{"formula": "double perovskite Sr₂NiReO₆", "xc": "r2SCAN+U+rVV10", "remark": "the magnetic order is undecided", "magnetic moment per atom [μB/atom]": 0.30}
{"formula": "AuTaO4", "sg": "C2/c", "xc": "r2SCAN", "volume per atom [Å3/atom]": 13.5}
{"formula": "Zn₂NBr", "sg": "Pna2₁, no. 33", "xc": "r2SCAN+rVV10", "magnetic moment per atom [μB/atom]": 0.00}
{"formula": "chalcopyrite AgAlS2", "sg": "I-42d", "xc": "HSE06", "computed E_gap [eV]": 3.16, "experiment": "band gap 3.13 eV (single crystal, room-temperature gap)"}